Calculated properties

Calculations on tetragonal Sc2YN3 [P4/mmm] with BLYP yield an average volume per atom of 13.1 Å3/atom. Calculations on cubic Zn3Y2Sb4 [P-43m] (at 1 GPa) with DFT-LDA yield an average volume per atom of 30.0 Å3/atom. With GGA-PBEsol, we obtain for rhombohedral antimony an average volume per atom of 29.9 Å3/atom. Experiment gives Sb (R-3m) a volume of 30.21 Å³/atom (299 K, diffraction). Calculations on fluorite-type cobalt disilicide [Fm-3m] with PET-OMat-S (machine-learned potential) yield an average volume per atom of 12.8 Å3/atom. As measured, it has a volume of 12.87 Å³/atom (diffraction). With PET-MAD-S 1.6 (machine-learned potential), we obtain for cubic cesium lead bromide [Pm-3m] (-3% uniaxial strain along [110]) an average volume per atom of 41.5 Å3/atom. Measurements on unstrained CsPbBr3 (Pm-3m) find a volume of 40.45 Å³/atom (diffraction). With PET-OMat-S (machine-learned potential), we obtain for 8H-zinc sulphide an average volume per atom of 20.2 Å3/atom. When ZnS (P63mc) is measured, the volume is 19.71 Å³/atom (8-layer polytype, diffraction). With r²SCAN, we obtain for K2NiF4-type dicalcium silicate an average volume per atom of 10.6 Å3/atom. In experiments on Ca2SiO4 (P21/c), the volume is 12.32 Å³/atom (diffraction). With GGA-PBEsol, we obtain for tetragonal ordered Ga0.5Al0.5P [P-4m2] (-2.4% biaxial strain in the (100) plane) an average volume per atom of 19.6 Å3/atom. With PBE+U, we obtain for orthorhombic TiGdB3C [Pbam] an average volume per atom of 10.3 Å3/atom. Calculations on Mg2GeO4 [P-3m1] (+0.8% uniaxial strain along [11-20]) with PET-MAD-S 1.6+D3(BJ) (machine-learned potential) yield an average volume per atom of 10.9 Å3/atom. Experimentally, unstrained Mg2GeO4 (Fd-3m) has a volume of 10.01 Å³/atom (diffraction). With PET-OMAD-S (machine-learned potential), we obtain for trigonal ordered Cd0.25Zn0.75S0.875Se0.125 [P3m1] (-0.8% biaxial strain in the (0001) plane) an average volume per atom of 20.7 Å3/atom. With r²SCAN, we obtain for tetragonal ZnNaAs [P4/nmm] (+1.5% biaxial strain in the (001) plane) an average volume per atom of 20.6 Å3/atom. With PBE+D3(BJ), we obtain for orthorhombic BiK2SbF12 [Cmmm] (+3% uniaxial strain along [100]) an average volume per atom of 18.2 Å3/atom. Calculations on monoclinic ordered TiGe0.25Si1.75 [C2] (-1.2% uniaxial strain along [010]) with PET-MAD-S 1.6 (machine-learned potential) yield an average volume per atom of 13.9 Å3/atom. Calculations on GeGa4Te7 [P-3m1] with rVV10 yield an average volume per atom of 28.3 Å3/atom. Calculations on orthorhombic W3VSi8 [Immm] with r²SCAN yield an average volume per atom of 13.2 Å3/atom. With DFT-LDA, we obtain for tetragonal CuPt [P4/mmm] an average volume per atom of 12.9 Å3/atom. With GGA-PBEsol, we obtain for WPO5 [Pnma] (-0.5% biaxial strain in the (001) plane) an average volume per atom of 14.1 Å3/atom. As measured, unstrained WPO5 (Pna21) has a volume of 13.67 Å³/atom (diffraction). Calculations on InGaPSb [R3m] with PET-OMat-S (machine-learned potential) yield an average volume per atom of 28.1 Å3/atom. Calculations on trigonal ordered Mg0.5Cd0.5Te [P3m1] with MACE-MPA-0+D3(BJ) (machine-learned potential) yield an average volume per atom of 34.2 Å3/atom. Calculations on monoclinic ordered Ge0.5Si2.5N4 [Pm] (-1.2% uniaxial strain along [001]) with GFN1-xTB (tight binding) yield an average volume per atom of 11.5 Å3/atom. With GGA-PBEsol, we obtain for trigonal AlGa5N6 [P3m1] (-0.5% uniaxial strain along [11-20]) an average volume per atom of 11.2 Å3/atom. With GGA-PBE, we obtain for cubic TlCsBr3 [Pm-3m] an average volume per atom of 40.5 Å3/atom. With CHGNet 0.3.0+D3(BJ) (machine-learned potential), we obtain for monoclinic NaFeO2 (sodium ferrite) [C2/m] (+2% biaxial strain in the (001) plane) (remark: doubtful) an average volume per atom of 10.9 Å3/atom. Measurements on unstrained NaFeO2 (Pna21) find a volume of 13.60 Å³/atom (diffraction). Calculations on orthorhombic Ir4YSrC4 [F222] (at 6 GPa) with PET-MAD-S 1.6 (machine-learned potential) yield an average volume per atom of 13.9 Å3/atom. Calculations on orthorhombic HgNiLaSi [Cmmm] with r²SCAN yield an average volume per atom of 20.6 Å3/atom. Calculations on tetragonal Co3Pt3Fe2 [P4mm] with MACE-MPA-0 (machine-learned potential) yield an average volume per atom of 13.3 Å3/atom. With MACE-MPA-0 (machine-learned potential), we obtain for tetragonal SnNbSr2O6 [P4/mmm] an average volume per atom of 13.8 Å3/atom. Calculations on tetragonal CdGe4S5 [I4/mmm] with vdW-DF-C09 yield an average volume per atom of 19.8 Å3/atom. Calculations on SiGe [R3m] (-0.5% biaxial strain in the (0001) plane) with r²SCAN yield an average volume per atom of 21.2 Å3/atom. With GGA-PBE, we obtain for orthorhombic Ti2N2O [Cmc21] an average volume per atom of 16.7 Å3/atom. With AM05, we obtain for orthorhombic VNbTi2S8 [Pmmm] (remark: doubtful) an average volume per atom of 18.9 Å3/atom.